Computed values

r2SCAN+rVV10 predicts that CaBiO$_{2}$Cl [Amm2] has a V/N of 19.5 A^3/atom.
DFT-r2SCAN predicts that ZnOs$_{2}$O$_{6}$ [P4$_{2}$/mnm] has a V/N of 10.8 A^3/atom.
r2SCAN+rVV10 gives LiNbN2 [P63/mmc] a V/N of 10.5 A^3/atom.
DFT-r2SCAN gives CoGa$_{2}$Te$_{4}$ [I$\bar{4}$] a V/N of 30.2 A^3/atom.
DFT-PBE predicts that Ti13Sb3 [Fm-3] has a V/N of 17.9 A^3/atom.
DFT-r2SCAN gives LiNiPd$_{2}$ [I4/mmm] a V/N of 13.0 A^3/atom.
DFT-r2SCAN predicts that BaPd$_{5}$Ge$_{3}$ [Cmcm] (spin polarization neglected) has a V/N of 18.8 A^3/atom.
DFT-r2SCAN gives Ba2ReO4 [I4/mmm] a V/N of 15.6 A^3/atom.
DFT-r2SCAN predicts that ZnPt(CN)$_{2}$ [Cmcm] has a V/N of 15.9 A^3/atom.
r2SCAN+rVV10 predicts that MgGeO2(OH)2 [Fdd2] has a V/N of 7.7 A^3/atom.
DFT-PBE predicts that CsAgSe [Cmcm] has a V/N of 39.0 A^3/atom.
r2SCAN+U gives Mg3Al2O6 [C2/m] a V/N of 9.2 A^3/atom.
DFT-r2SCAN gives CsSnPO$_{4}$ [P$\bar{1}$] a V/N of 21.0 A^3/atom.
r2SCAN+rVV10 gives IrSeI [P3m1] a V/N of 24.4 A^3/atom.
r2SCANh gives KNaLaTaO$_{5}$ [P4/nmm] a V/N of 15.4 A^3/atom.
r2SCAN+rVV10 predicts that lithium metavanadate [C2/m] has a V/N of 12.9 A^3/atom.
r2SCAN+U predicts that SrFe$_{2}$(SeO$_{3}$)$_{4}$ [P2/m] has a V/N of 14.5 A^3/atom.
DFT-r2SCAN gives LaMnGe$_{2}$ [I$\bar{4}$m2] a V/N of 21.3 A^3/atom.
r2SCAN+rVV10 gives Cs$_{2}$Au$_{2}$ICl$_{5}$ [Cmmm] a V/N of 31.5 A^3/atom.
r2SCAN+rVV10 predicts that Li4PrZnSb3 [R3m] has a V/N of 22.0 A^3/atom.
In the lab, AuBr (I41/amd) shows a volume of 27.85 Å³/atom (diffraction). r2SCAN+rVV10 gives gold monobromide [Cmme] a V/N of 27.5 A^3/atom.
When BaNiO3 (P63/mmc) is measured, the volume is 13.20 Å³/atom (diffraction). DFT-PBE predicts that 2H-barium nickel trioxide has a V/N of 13.6 A^3/atom.
DFT-r2SCAN predicts that ScTi4Al8 [C2/m] has a V/N of 16.6 A^3/atom.
Measurements on InPO4 (Cmcm) find a volume of 11.75 Å³/atom (diffraction). DFT-r2SCAN predicts that indium(III) phosphate [I$\bar{4}$] has a V/N of 17.3 A^3/atom.